| Formula | Space group | Theory | Remark | Result | observed |
|---|---|---|---|---|---|
| LiF | - | r2SCAN0 | of the electrons alone, at long wavelengths | optical index n 1.39; birefringence δ 0.000 | refractive index = 1.3915 (at 589 nm) |
| CaI2 | P-3m1 | optB88-vdW | - | average volume per atom 40.2 Å³/atom | - |
| LiGdF4 | I41/a | revPBE | - | C33 126 GPa; C44 31.9 GPa; C66 23.7 GPa | - |
| RbSn2Br5 | I4/mcm | LAK | - | a-axis length 8.716 Å; cell length c 14.619 Å | a = 8.433, c = 14.735 Å (tetragonal, (NH4)Pb2Br5 type, 295 K, neutron powder diffraction) |
| Ba3Gd2P4S16 | Pbcn | revPBE+D3 | - | enthalpy of formation -1.27 eV per atom | - |
| crednerite CuMnO2 | - | rVV10 | - | spin magnetic moment of Mn 3.09 μB | ordered moment = 3.03 μB (for Mn, roughly, at 4 K, by neutron diffraction, on a powder) |
| C40 TaSi2 | P6_422 | optB86b-vdW | - | net magnetization 0.00 μ_B/atom | - |
| CaO | - | r2SCAN+rVV10 | - | TO phonon wavenumber at the Brillouin zone centre 292 1/cm | zone-centre TO phonon = 286 cm⁻¹ (cubic, infrared reflectance) |